Calculated properties

YHCl2 [P63/mmc], -0.5% uniaxial strain along [1-100] by r2SCAN+D3(BJ) -> average strain perpendicular to the loading direction 0.106 %
CaMgCu2As2 [P-3m1], on the lattice of CaMgCu2P2 by HSE12s -> electronic density of states near the Fermi level (within about 0.2 eV) 0.026 states/eV per atom
MoIr5Si4 [P4/mmm] by MS-B86bl -> volume 13.3 A^3/atom
SrCa2Cr3Ni3P6 [F222], at 3 GPa by mTASK -> electronic density of states near the Fermi level (within about 0.4 eV) 0.506 states/eV per atom
CoRh2Pd2 [I4/mmm] by MACE-MPA-0 (machine-learned potential) -> volume 14.1 A^3/atom
SmBi2O4Cl [P4/mmm] by HSE06 -> volume 17.1 A^3/atom [expt.: volume 16.90 Å³/atom (diffraction)]
SnMoS4 [Cm] by r2SCAN+rVV10 -> formation enthalpy -0.46 eV per atom
Hf3Zr6Ti3Fe2Se4 [P31m], at 3 GPa by PBEsol+DMFT -> largest long-lived d-shell local moment in the paramagnetic state 0.253 μB, largest instantaneous d-electron local moment 1.770 μB, m*/m_band 1.160